Li2SrEuBi2 (P-3m1) was studied in r²SCAN, where its theoretical density equals 6.43 g/cm³, its decomposition energy (negative if stable) equals 13 meV per atom and its cohesion energy equals 2.92 eV atom⁻¹.

Within r²SCAN, the rubidium silver antimonide Rb₃Ag₃Sb₂ (R-3m) is found to have a theoretical density of 5.03 g/cm³, a decomposition energy (negative if stable) of -30 meV per atom and a cohesion energy of 2.41 eV atom⁻¹.

the barium bismuth copper sulfide BaBiCuS₃ (Cmcm) was studied in HSE, where its calculated min. direct gap equals 2.26 eV.

Within r²SCAN, Ba2CuIrO6 (I4/mmm) is found to have a cell volume per atom of 13.3 Å³ per atom.

V₁₃Ga₃ intermetallic (Fm-3) was studied in GGA-PBE, where its E_f equals -0.16 eV atom⁻¹.

RhPb₂ intermetallic (I4/mcm) was studied in r²SCAN, where its theoretical density equals 12.90 g/cm³, its decomposition energy (negative if stable) equals 7 meV per atom and its electronic density of states at the Fermi level N(E_F) equals 0.50 per eV per atom.

Within HSE, the cesium protactinium oxide Cs₃PaO₄ (I-4m2) is found to have a calculated VBM–CBM gap of 2.87 eV.

Within r2SCAN+U, the potassium chromium chloride KCrCl₃ (Cc) is found to have a cell volume per atom of 25.5 Å³ per atom.

Within r2SCAN+U, the nickel iron oxide NiFe₂O₄ (P-1) is found to have a cell volume per atom of 10.4 Å³ per atom.

Within HSEsol, the barium zinc antimonide BaZn₂Sb₂ (Pnma) is found to have a net magnetic moment μ of 0.00 μB/atom.

Within r²SCAN, the uranium nickel germanide UNiGe (Pnma) is found to have an energy liberated by reaction with solid H2O of 3.34 eV per molecule.

Within r2SCAN+rVV10, rock-salt LaTe is found to have a cell volume per atom of 33.8 Å³ per atom. In experiments on LaTe (Fm-3m), the volume is 33.22 Å³/atom (diffraction).